Computed values

triclinic VO2F·H2O (space group P1) / HSE06 hybrid DFT / calculated E_g^dir: 3.90 eV
tetragonal In2MgTe4 (space group I-4) / HSE06 hybrid DFT / calculated E_g^dir: 2.03 eV / bandgap calculated with spin–orbit coupling (SOC): 1.72 eV
monoclinic CsS5Sc3 (space group C2/m) / r2SCAN+rVV10 / calculated E_g^dir: 1.72 eV
monoclinic MgNiO10SnTi3 (space group P2/m) / HSE06 hybrid DFT / calculated E_g^dir: 3.45 eV / ρ_calc: 4.50 g/cm3 / decomposition energy ΔE_d (compound minus competing phases): 41 meV/atom
orthorhombic Ga2GeO5 (space group Pnma) / HSE06 hybrid DFT / calculated E_g^dir: 4.43 eV
pyrostilpnite Ag3S3Sb / HSE06 hybrid DFT / calculated E_g^dir: 2.34 eV / bandgap calculated with spin–orbit coupling (SOC): 2.28 eV; vs measured: Ag3S3Sb (R3c): band gap 1.9 eV (approximate)
CuInSe2 (space group P2/m) / r2SCAN+rVV10 / calculated E_g^dir: 0.09 eV; vs measured: CuInSe2 (chalcopyrite, I-42d): band gap 1.0 eV (298 K)
hexagonal BaLiSb (space group P63/mmc) / HSE06 hybrid DFT / calculated E_g^dir: 1.45 eV / bandgap calculated with spin–orbit coupling (SOC): 1.05 eV
monoclinic BaCs2O4Si (space group P21/c) / HSE06 hybrid DFT / calculated E_g^dir: 5.10 eV
tetragonal F2In2Mg6O18Sb2Zn5 (space group I-4) / HSE06 hybrid DFT / calculated E_g^dir: 3.37 eV
trigonal Cl6MgSr2 (space group P-3) / HSE06 hybrid DFT / calculated E_g^dir: 6.50 eV
monoclinic AgAuGaInO4 (space group P21/m) / HSE06 hybrid DFT / calculated E_g^dir: 1.62 eV / bandgap calculated with spin–orbit coupling (SOC): 1.27 eV / ρ_calc: 8.58 g/cm3 / decomposition energy ΔE_d (compound minus competing phases): 50 meV/atom
rhombohedral LaO4Pa (space group R-3m) / HSE06 hybrid DFT / calculated E_g^dir: 5.20 eV
AcAgO2 (space group R-3m) / HSE06 hybrid DFT / calculated E_g^dir: 4.17 eV
orthorhombic Cd2HgS2Se (space group Cmc21) / HSE06+D3 / calculated E_g^dir: 1.44 eV / bandgap calculated with spin–orbit coupling (SOC): 1.39 eV / ρ_calc: 6.13 g/cm3 / decomposition energy ΔE_d (compound minus competing phases): 21 meV/atom
orthorhombic O4Tl3V (space group Imm2) / HSEsol / calculated E_g^dir: 3.54 eV / bandgap calculated with spin–orbit coupling (SOC): 3.14 eV / ρ_calc: 7.88 g/cm3 / decomposition energy ΔE_d (compound minus competing phases): 8 meV/atom
rhombohedral ordered WSe1.5S0.5 (space group R3m) / HSE06 hybrid DFT / calculated E_g^dir: 1.96 eV / bandgap calculated with spin–orbit coupling (SOC): 1.56 eV
tetragonal Cd2GeP4Si (space group I-4) / HSE06 hybrid DFT / calculated E_g^dir: 2.09 eV / bandgap calculated with spin–orbit coupling (SOC): 2.09 eV / ρ_calc: 4.27 g/cm3 / decomposition energy ΔE_d (compound minus competing phases): 0 meV/atom
tetragonal Cs2F2H4KY (space group I4/mmm) / HSE06 hybrid DFT / calculated E_g^dir: 3.78 eV / bandgap calculated with spin–orbit coupling (SOC): 3.78 eV
orthorhombic AlGaSe3 (space group Pnma) / HSE06 hybrid DFT / calculated E_g^dir: 2.82 eV
orthorhombic Cd3HgSe2Te2 (space group Pmn21) / HSE06 hybrid DFT / calculated E_g^dir: 1.01 eV / bandgap calculated with spin–orbit coupling (SOC): 0.81 eV
orthorhombic PbS (space group Cmcm) / HSE06+D3 / calculated E_g^dir: 1.61 eV / bandgap calculated with spin–orbit coupling (SOC): 1.21 eV / ρ_calc: 8.08 g/cm3 / decomposition energy ΔE_d (compound minus competing phases): 15 meV/atom; vs measured: PbS (cubic, Fm-3m): band gap 0.41 eV (298 K), density 7.5 g/cm³; PbS (rocksalt, Fm-3m): smallest direct gap 0.41 eV (300 K)
Sr2Si5N8 (space group Pmn21) / HSE06 hybrid DFT / calculated E_g^dir: 4.50 eV / bandgap calculated with spin–orbit coupling (SOC): 4.46 eV; vs measured: band gap 4.68 eV (orthorhombic, powder, diffuse reflection spectroscopy), optical gap 4.4 eV (approximate, reflection spectrum)
monoclinic Se2Te (space group C2) / HSE06 hybrid DFT / calculated E_g^dir: 1.25 eV / bandgap calculated with spin–orbit coupling (SOC): 1.08 eV